- TiAg2 (P6/mmm): LDA volume 16 Å^3/atom
- AlAs2In2P (Cm): LDA volume 25 Å^3/atom
- intermetallic Ba6NaCd2In3 (Immm), -1% biaxial strain in the (010) plane: HISS+SOC volume 40 Å^3/atom
- vanadium molybdenum oxide (V2MoO8) (Cmm2), +2% uniaxial strain along [001]: r²SCAN volume 13 Å^3/atom; vs measured: unstrained V2MoO8 (Cmm2): volume = 13.18 Å³/atom (diffraction)
- intermetallic Mo2Ru3 (I4/mmm): PET-OMat-S (machine-learned potential) volume 15 Å^3/atom
- MgS3Se3Zn5 (P3m1), +2.4% biaxial strain in the (0001) plane: MACE-MPA-0 (machine-learned potential) volume 23 Å^3/atom
- ordered Hf0.25Ti0.75Se2 (P1): r²SCAN volume 22 Å^3/atom
- NaRb2TlF6 (R-3), -2.25% biaxial strain in the (0001) plane: TM volume 16 Å^3/atom
- Cu2GeS2Te (Cm): MACE-MPA-0 (machine-learned potential) volume 22 Å^3/atom
- HfZrSi (Ima2): PET-OMat-S (machine-learned potential) volume 19 Å^3/atom
- BiF4Se4Y3 (P3m1): HSE06+D3(BJ) volume 19 Å^3/atom
- cesium palladium cobalt sulfide (Cs2Pd2CoS4) (Fmmm): MACE-MPA-0 (machine-learned potential) volume 28 Å^3/atom
- ordered Hf0.5Zr0.5O2 (Cmmm): PET-OMAD-S (machine-learned potential) volume 13 Å^3/atom
- ordered Al0.75In0.25Se2 (Cm): r2SCAN+D3(BJ) volume 23 Å^3/atom
- As3Au4Ba2Ca2P (Cm), at 1 GPa: HISS volume 24 Å^3/atom
- AsIn7N2P4 (R3m), -2.25% uniaxial strain along [11-20]: HSE06 volume 23 Å^3/atom